Calculated properties

Crystal & Symmetry & Case & Functional & Remark & Result & measured \\
\hline
FeTaSe2Te2 & P-6m2 & - & revPBE & - & N(E) within ~0.2 eV of E$_F$ 1.102 states/eV per atom; largest on-site spin moment 0.006 μ_B & - \\
Si$_4$C$_3$Ge & P3m1 & P = 1.5 GPa & rev-vdW-DF2 & - & unit-cell parameter a 3.034 Å; c lattice constant 13.17 Å; crystallographic density D$_x$ 3.495 g/cm^3; mean distance to the closest neighbouring atom 1.950 Å; shortest Si–X distance (X in the first shell) 1.867 Å; longest Si–X distance (X = first-shell neighbor) 1.897 Å & - \\
ZrN & P$\bar{6}$m2 & - & WC & - & compression modulus 242 GPa & ZrN (Fm-3m): bulk modulus = 216 GPa (single crystal, from measured single-crystal elastic constants) \\
Sr$_2$PbSnF$_8$ & P4mm & - & HSE06@PBE & - & theoretical VBM–CBM gap 4.26 eV & - \\
LaYTa$_2$S$_8$ & Cm & - & PBE & - & crystallographic density D$_x$ 4.898 g/cm^3; mean distance to the closest neighbouring atom 2.455 Å; unit-cell parameter a 18.16 Å; lattice parameter b 4.767 Å; c lattice constant 6.627 Å; conventional unit cell angle β 90.66 deg & - \\
TaCr4CN4 & P3m1 & on the lattice of TaNb4CN4 & PBE & - & mean distance to the closest neighbouring atom 2.105 Å; average of the 6 shortest interatomic distances from the Cr site 2.248 Å & - \\
TiBiFe2O6 & R3 & - & MACE-MPA-0 (machine-learned potential) & - & C$_{44}$ 21.00 GPa; Poisson's ratio ν$_H$ in the Hill approximation 0.379; longitudinal sound velocity v$_l$ (polycrystalline) 5.137 km s⁻¹; transverse wave speed c$_T$ in a polycrystalline solid 2.265 km s⁻¹; Debye temperature from elastic constants 330.6 K & - \\
Ca$_3$S$_2$Se & P$\bar{6}$m2 & - & HSE06@PBE & - & theoretical VBM–CBM gap 2.93 eV & - \\
GeSi$_5$ & Imm2 & P = 2 GPa & GFN1-xTB (tight binding) & - & theoretical VBM–CBM gap 0.39 eV & - \\
Bi$_5$Sb$_3$ & R3m & - & MACE-MPA-0 (machine-learned potential) & - & V/N 35.4 Å3/atom & - \\
NaNbO$_3$ & Pm$\bar{3}$m & - & SevenNet-0 (machine-learned potential) & - & V/N 12.9 Å3/atom & volume = 12.24 Å³/atom (diffraction) \\
Ag3Cu3Pb2 & Pmm2 & - & PET-OMat-S (machine-learned potential) & without LO-TO splitting & top zone-centre optical mode 172 cm^-1 & - \\
Mn$_3$GaN & Pm$\bar{3}$m & spin polarisation off & SCAN & - & N(E) within ~0.4 eV of E$_F$ 1.365 states/eV per atom & - \\
Nb2CSi & R-3m & - & PBE & - & V/N 14.3 Å3/atom & - \\
Mg$_2$GeZnO$_4$ & P4mm & - & PBEsol & without LO-TO splitting & top zone-centre optical mode 564 cm^-1 & - \\
Pb$_3$S$_2$Se & P$\bar{3}$m1 & - & PBEsol & - & lowest zone-centre optic mode frequency (negative when imaginary) 46.51 cm^-1 & - \\
rhombohedral Sb & R$\bar{3}$m & (0001) biaxial strain, ε = +1.5% & PET-MAD-S 1.6 (machine-learned potential) & without LO-TO splitting & top zone-centre optical mode 156 cm^-1 & unstrained Sb (R-3m): highest zone-centre phonon = 155.8 cm⁻¹ (single crystal, 7 K, femtosecond pump-probe reflectivity) \\
AlCl3 & - & sheet, +1% biaxial strain in its plane & PBE & - & conduction band minimum below the vacuum level 2.52 eV & - \\
YFeCu & Imma & (001) biaxial strain, ε = -1% & CHGNet 0.3.0 (machine-learned potential) & - & V/N 16.3 Å3/atom & - \\
SiSn & Imm2 & - & PBE & - & heat of formation 0.16 eV per atom & - \\
TiReFeIr & P4mm & on the lattice of TiReFeCo & TPSS & - & net magnetic moment μ 0.41 μB/atom & - \\
Hf2SrBaO6 & P4/mmm, #123 & (001)-plane biaxial strain: -0.8% & GLLB-SC & - & theoretical VBM–CBM gap 6.65 eV & - \\
HfSn$_3$Se$_6$S$_2$ & - & two-dimensional (2D) nanosheet, biaxial in-plane strain ε = +1.5% & PBE0@PBE & - & theoretical direct band gap 1.727 eV & - \\
CuAl2-type CuIn$_2$ & I4/mcm & - & PBE & doubtful & N(E) within ~0.2 eV of E$_F$ 0.399 states/eV per atom & - \\